Within HSE, the Pd_Sc[0] defect (12-fold site) in tetragonal Au1 Pd2 Sc5 [I4/mcm, No. 140] (32-atom cell) is found to have an electronic density of states near the Fermi level (within about 0.4 eV) of 0.713 states/eV per atom. Within r2SCAN+rVV10, the Mg_Co defect (site 1 of 2) in rhombohedral Ca3 Co2 O6 [R3̄c, No. 167] (1 in 8) is found to have a calculated largest eigenvalue gap in the neighborhood of the Fermi level of 1.531 eV and a calculated energy gap between occupied and unoccupied states of 0.000 eV. Experimentally, Ca3 Co2 O6 (R-3c) has a band gap of 1.35 eV (film, UV-visible absorption). The (001) surface of Ta2WGe3Si3 [C2] (19.8 Å film) was studied in GGA-PBEsol, where its electronic density of states near the Fermi level (within about 0.2 eV) equals 0.490 states/eV per atom. the orthorhombic Cr2 Pt8 V1(0 0 1) surface [Immm, No. 71] (17.3 Å film) was studied in LDA, where its vacuum work function equals 5.22 eV. Within rev-vdW-DF2, HfP2O6ClF [P3m1] is found to have a mean atomic volume of 15.8 A^3/atom. Within r²SCAN, the S_Se[0] defect (site 2 of 3) in trigonal Pt2 S3 Se3 Ta1 [P3m1, No. 156] (36-atom cell, from the pure elements) (remark: doubtful: it includes the strain energy of another functional's geometry) is found to have an E_form of -0.38 eV. the tetragonal As5 Ga1 In4(1 0 0) surface [I4̄, No. 82] (9.5 Å film) was studied in PET-MAD-S 1.6 (machine-learned potential), where its surface energy γ equals 0.90 J/m2. Within PET-MAD-S 1.6 (machine-learned potential), Ag2Al2S3Te [C2] is found to have a θD from elastic constants of 233.3 K. the monoclinic Ag6 Pt5(0 0 1) surface [C2/m, No. 12] (13.3 Å film) was studied in GGA-PBEsol (remark: doubtful), where its vacuum work function equals 4.89 eV. Within SCAN+rVV10, tetragonal Br4 Cs1 H2 Rb1 [I422, No. 97] is found to have a mean atomic volume of 31.7 A^3/atom. The (010) surface of Y2IrNi [P21/m] (4.1 Å film) was studied in HSE (remark: doubtful: it includes the strain energy of another functional's geometry), where its surface energy γ equals 1.39 J/m2. Within r²SCAN, the (010) surface of double perovskite Ca2FeOsO6 [P21/c] (11.0 Å film) (remark: doubtful: the run may have ended in a false, metastable or unconverged electronic or spin state) is found to have an electron affinity of 4.69 eV. Within r2SCAN+D3(BJ)-ATM, the Ru_Sc defect in AlB2-type scandium diboride (1 in 8) is found to have a substitution energy of 1.28 eV. Within MACE-MPA-0 (machine-learned potential), the Oᵢ[0] defect in rhombohedral Ge1 Si12 Sn1 [R3m, No. 160] (56-atom cell, from the pure elements) (remark: doubtful) is found to have an E_form of -2.59 eV. the orthorhombic Ge6 Hf2 Ta1(0 0 1) surface [C222, No. 21] (6.9 Å film) was studied in PET-OMAD-S (machine-learned potential), where its surface energy γ equals 1.61 J/m2. The Teᵢ[0] defect in trigonal Mo4 S1 Se6 Te1 [P3m1, No. 156] (48-atom cell, from the pure elements) was studied in LDA (remark: doubtful: it includes the strain energy of another functional's geometry), where its E_form equals 1.96 eV.